First-principles data

formula & space group & case & functional & remark & result & lab value \\
\hline
orthorhombic LaTaO4 & Pbca & (001) in-plane biaxial strain of -1.2% & r2SCAN+SOC & - & me* 0.52 m0 & - \\
CaAg2Ge2 & I4/mmm & +4.5% biaxial strain in the (001) plane, other dimensions held & AM05 & - & density of states within about 0.2 eV of the Fermi energy 0.319 states/eV per atom & - \\
monoclinic Cd2LuSbO6 & C2/m & - & mBJ & - & me* 0.35 m0 & - \\
trigonal AgPdAu2In & P3m1 & - & DFT (LDA) & - & density of states within about 0.4 eV of the Fermi energy 0.329 states/eV per atom & - \\
monoclinic C4H6N6Se3 & C2/c & - & rVV10 & without LO-TO splitting & highest phonon wavenumber at q = 0 (without LO–TO splitting) 3436 cm-1 & - \\
tetragonal PtCuAl6 & P4/mmm & pressure: 3 GPa & DFT-r2SCAN & - & average volume per atom 14.6 Å³/atom & - \\
hexagonal CsPbSb & P63mc & - & TPSS & - & orientationally averaged effective hole mass (harmonic average) 0.361 m0 & - \\
orthorhombic MgTeMoO6 & P21212 & (001) in-plane biaxial strain of +1% & DD-r2SCANH & - & computed minimum vertical band gap 4.975 eV & - \\
orthorhombic Ag2HgGeS2Te2 & Fmm2 & - & DFT-r2SCAN & - & density of states within about 0.4 eV of the Fermi energy 0.100 states/eV per atom & - \\
bcc Fe & Im-3m & +1% biaxial strain in the (110) plane & PBEsol+SOC & - & net magnetization 2.12 Bohr magnetons per atom & unstrained Fe (Im-3m): saturation moment per atom = 2.22 μB (magnetization) \\
C6H8P2 & P21/c & - & rVV10 & - & average volume per atom 10.3 Å³/atom & - \\
orthorhombic Sc3YGaN5 & Imm2 & - & rMS-RPBEl & doubtful: the cell isn't fully relaxed & average volume per atom 12.0 Å³/atom & - \\
monoclinic GdNbSe4 & C2/c & - & SevenNet-l3i5 (machine-learned potential) & - & minimum optical phonon frequency ω_min at the Γ point (imaginary modes negative) 52.70 cm-1 & - \\
trigonal Ca3Au2Hg2Sb4 & P-3m1 & - & CAM-B3LYP & - & computed Eg 1.42 eV & - \\
Ti8NiCu3 & P4/mmm & - & HISS & - & computed Eg 0.00 eV & - \\
rhombohedral Pt3Mn4 & R3 & pressure: 20 GPa & DFT-PBEsol & not the ground state; doubtful: the cells may be in different spin or electronic states, so their differences needn't come from the stated change & relative volume change -17.03 % & - \\
orthorhombic Ta2O5 & Pnma & - & DFT-r2SCAN & doubtful: the result may have an error that comes from the set-up or the analysis & first-shell ⟨d⟩ at the Ta site 1.953 Å & - \\
orthorhombic La2MnO4 & Cmce & in the unit cell of La2CuO4 & DFT (LDA) & - & net magnetization 0.54 Bohr magnetons per atom & - \\
monoclinic Sn4PbMgSe6 & C2/m & - & DFT-HSE06 & - & computed Eg 0.57 eV & - \\
rhombohedral Sn3Ge7Pb6 & R3m & - & DFT-r2SCAN & - & average volume per atom 32.0 Å³/atom & - \\
CuGaSi2O6 & R3 & - & Hartree-Fock & - & computed Eg 12.83 eV & - \\
tetragonal ZnTiN2 & I-42d & - & DD-RSH-CAM & - & computed minimum vertical band gap 4.064 eV & - \\
tetragonal CsCuCoS2 & I-4m2 & under uniaxial strain of +1.5% in the [001] direction & DFT-PBEsol & - & average volume per atom 20.5 Å³/atom & - \\
tetragonal Y3PdMg2 & P4/mmm & - & MS-PBEl & - & density of states within about 0.2 eV of the Fermi energy 0.850 states/eV per atom & - \\
trigonal ZrP2O6H2 & P-3m1 & in the unit cell of ZrP2O6F2 & SevenNet-0+D3(BJ) (machine-learned potential) & - & bulk elastic modulus 34 GPa & - \\
TaGaO2 & R-3m & - & r2SCAN+rVV10 & - & density of states within about 0.2 eV of the Fermi energy 0.329 states/eV per atom; mean Fermi speed 6.939 10⁵ m/s & - \\
Rh4Ni3PtGe4 & P-43m & at 6 GPa & DFT-HSE06 & - & computed Eg 0.00 eV & - \\
trigonal Sc9Al3N2 & P-3m1 & - & MACE-MPA-0 (machine-learned potential) & - & formation energy from the elements -0.85 eV atom⁻¹ & - \\
orthorhombic SrCaHf2O6 & Pmn21 & - & TM & - & me* 0.76 m0 & - \\
rhombohedral Pt3O8 & R-3 & ε_biax = +2% in the (0001) plane, all other strains zero & PET-OMAD-S (machine-learned potential) & - & E_strain 7.876 meV atom⁻¹; average in-plane stress (σxx + σyy)/2 (tensile > 0) 5.529 GPa & - \\
tetragonal FrRb2SbTe4 & I-42m & - & PET-MAD-S 1.6 (machine-learned potential) & - & C11 21.42 GPa; C12 7.56 GPa; C13 6.21 GPa; C33 19.84 GPa; C44 -0.40 GPa & - \\
triclinic Cs4Se2TeS3 & P1 & P1 chemical order, 25% hetero-pairs & DFT-r2SCAN & doubtful: a label or description may not fit the structure that was computed & computed Eg 1.11 eV & - \\